* tetragonal In5P2AsSb2 in #119: HSE computed largest eigenvalue gap in the neighborhood of the Fermi level 0.363 eV, computed E_gap (HOMO-LUMO) 0.363 eV
* orthorhombic KH8N3 in #20: HSE computed largest eigenvalue gap in the neighborhood of the Fermi level 3.850 eV, computed E_gap (HOMO-LUMO) 3.850 eV
* gittinsite (CaZrSi2O7): GW (G0W0 from r2SCAN) computed largest eigenvalue gap in the neighborhood of the Fermi level 7.375 eV, computed E_gap (HOMO-LUMO) 7.375 eV
* 2H-tin disulfide in #164, Li replacing Sn, 1 out of 9: HSE06+D3(BJ) (remark: doubtful: the moment doesn't fit the electron count, so bands are partly filled on this k-mesh) computed largest eigenvalue gap in the neighborhood of the Fermi level 1.331 eV, computed E_gap (HOMO-LUMO) 0.000 eV, total spin moment m_s of the cell 0.752 Bohr magnetons, largest on-site spin moment 0.088 Bohr magnetons; vs experimental value: undoped SnS2 (hexagonal, P-3m1): band gap 2.3 eV
* CuWO3F2 in P21/m, Fe substituting for Cu, 1 in 4: HSE (remark: doubtful) computed largest eigenvalue gap in the neighborhood of the Fermi level 0.736 eV
* monoclinic MgZn3SSe3 in #8, Cu replacing Mg, 1 out of 4: AM05 computed largest eigenvalue gap in the neighborhood of the Fermi level 1.645 eV, computed E_gap (HOMO-LUMO) 0.000 eV
* orthorhombic cesium tetrachloroaluminate (CsAlCl4) in #62, neutral Cl vacancy (site 1 of 3), 24 atoms/cell: HSE computed largest eigenvalue gap in the neighborhood of the Fermi level 3.217 eV, computed E_gap (HOMO-LUMO) 2.274 eV, total spin moment m_s of the cell 1 Bohr magnetons, largest on-site spin moment 0.218 Bohr magnetons
* orthorhombic BeHgZnS3 in #44, Sb replacing S (next to 2 Be), 1 out of 15: GGA-PBEsol computed largest eigenvalue gap in the neighborhood of the Fermi level 0.606 eV, computed E_gap (HOMO-LUMO) 0.059 eV
* cubic potassium tantalate (KTaO3) in #221, Co replacing Ta, 1 out of 8: r²SCAN (remark: doubtful: the moment doesn't fit the electron count, so bands are partly filled on this k-mesh) computed largest eigenvalue gap in the neighborhood of the Fermi level 0.267 eV, computed E_gap (HOMO-LUMO) 0.000 eV; vs experimental value: undoped KTaO3 (Pm-3m): band gap 3.5 eV (powder, diffuse reflectance)
* wolframite-type iron vanadate, neutral vanadium-on-Fe antisite, 24 atoms/cell: HSE (remark: not the ground state; doubtful) computed largest eigenvalue gap in the neighborhood of the Fermi level 1.137 eV, computed E_gap (HOMO-LUMO) 1.137 eV, total spin moment m_s of the cell 15 Bohr magnetons, largest on-site spin moment 4.192 Bohr magnetons; vs experimental value: undoped FeVO4 (phase I, P-1): band gap 2.1 eV
* RbLiBr2 in P4/nmm, Te substituting for Br (6-fold site), 1 in 16: HSE (remark: doubtful: the cell's symmetry or starting geometry may have kept it from a lower structure) computed largest eigenvalue gap in the neighborhood of the Fermi level 3.474 eV, computed E_gap (HOMO-LUMO) 0.000 eV
* Y3Sc3In2N8 in Pm, Ge substituting for In (site 1 of 2), 1 in 4: optB86b-vdW (remark: doubtful: the moment doesn't fit the electron count, so bands are partly filled on this k-mesh) computed largest eigenvalue gap in the neighborhood of the Fermi level 0.529 eV, computed E_gap (HOMO-LUMO) 0.000 eV
* pyrite-type SiN2: LC-ωPBE computed largest eigenvalue gap in the neighborhood of the Fermi level 12.45 eV, computed E_gap (HOMO-LUMO) 12.45 eV
* scheelite strontium tungstate: PBE0 computed largest eigenvalue gap in the neighborhood of the Fermi level 6.798 eV, computed E_gap (HOMO-LUMO) 6.798 eV
* monoclinic lanthanum diselenide (LaSe2) in #12: optB88-vdW+U computed largest eigenvalue gap in the neighborhood of the Fermi level 1.301 eV, computed E_gap (HOMO-LUMO) 1.301 eV; vs experimental value: LaSe2 (P21/c): band gap 1.06 eV (film, optical transmission)
* monoclinic SrGeBr4 in #5: HSE computed largest eigenvalue gap in the neighborhood of the Fermi level 3.857 eV, computed E_gap (HOMO-LUMO) 3.857 eV
* orthorhombic magnesium orthovanadate (Mg3V2O8) in #64, Pb replacing Mg (site 2 of 2), 1 out of 6: DD-RSH-CAM computed largest eigenvalue gap in the neighborhood of the Fermi level 4.755 eV, computed E_gap (HOMO-LUMO) 4.755 eV; vs experimental value: undoped Mg3V2O8 (Cmce): optical gap 3.85 eV (fundamental absorption boundary, optical absorption)
* BaSO4 in Pnma, Pb substituting for Ba, 1 in 8: DD-r2SCANH computed largest eigenvalue gap in the neighborhood of the Fermi level 8.949 eV, computed E_gap (HOMO-LUMO) 8.949 eV
* Th2S2SeH2, Ce replacing Th in a sheet, 25% Ce substitution: HISS computed largest eigenvalue gap in the neighborhood of the Fermi level 2.379 eV, computed E_gap (HOMO-LUMO) 2.379 eV
* double perovskite NaLa2RuO6, Ca replacing Na, 1 out of 4: r2SCAN+D3(BJ)-ATM (remark: not the ground state) computed largest eigenvalue gap in the neighborhood of the Fermi level 0.816 eV, computed E_gap (HOMO-LUMO) 0.000 eV
* monoclinic PbC2N2S2 in #15: HISS computed largest eigenvalue gap in the neighborhood of the Fermi level 3.898 eV, computed E_gap (HOMO-LUMO) 3.898 eV
* monoclinic La2Y2Sc2O9 in #8, neutral Y-on-La antisite (site 1 of 2), 30 atoms/cell: HSE computed largest eigenvalue gap in the neighborhood of the Fermi level 5.362 eV, computed E_gap (HOMO-LUMO) 5.362 eV
* CsLaIn2Br6 in R3, neutral La-on-In antisite (site 1 of 2), 40-atom cell: HSE computed largest eigenvalue gap in the neighborhood of the Fermi level 2.879 eV, computed E_gap (HOMO-LUMO) 0.642 eV
* Sr2ScSbO6 in C2/m: HSE computed largest eigenvalue gap in the neighborhood of the Fermi level 5.682 eV, computed E_gap (HOMO-LUMO) 5.682 eV
* tetragonal SnTiO3, Sb replacing Sn, 1 out of 8: GGA-PBEsol computed largest eigenvalue gap in the neighborhood of the Fermi level 1.128 eV, computed E_gap (HOMO-LUMO) 0.000 eV; vs experimental value: undoped SnTiO3 (R-3): band gap 1.82 eV (powder, diffuse reflectance)
* tetragonal Li2BaSiTe4 in #121, neutral Si-on-Li antisite, 32 atoms/cell: HSE computed largest eigenvalue gap in the neighborhood of the Fermi level 1.069 eV, computed E_gap (HOMO-LUMO) 0.000 eV
* monoclinic SrB2S4 in #10, Te replacing S (site 2 of 2), 1 out of 16: LAK computed largest eigenvalue gap in the neighborhood of the Fermi level 2.152 eV, computed E_gap (HOMO-LUMO) 2.152 eV
* Ni2GeO4 in I41/amd, In substituting for Ge, 1 in 4: HSE computed largest eigenvalue gap in the neighborhood of the Fermi level 2.322 eV, computed E_gap (HOMO-LUMO) 0.000 eV, total spin moment m_s of the cell 15 Bohr magnetons, largest on-site spin moment 1.704 Bohr magnetons
* rhombohedral BeHg6Te7 in #146, Cd replacing Hg (site 1 of 2), 1 out of 12: GW (G0W0 from HSE06) computed largest eigenvalue gap in the neighborhood of the Fermi level 0.502 eV, computed E_gap (HOMO-LUMO) 0.502 eV
* cubic IrBiS in #198: HSE computed largest eigenvalue gap in the neighborhood of the Fermi level 1.470 eV, computed E_gap (HOMO-LUMO) 1.470 eV
* triclinic Ga3Al2PAs4 in #1: r²SCAN computed largest eigenvalue gap in the neighborhood of the Fermi level 1.729 eV, computed E_gap (HOMO-LUMO) 1.729 eV
* hafnium disulfide (HfS2), two-dimensional (2D) nanosheet: HISS computed largest eigenvalue gap in the neighborhood of the Fermi level 2.601 eV, computed E_gap (HOMO-LUMO) 2.601 eV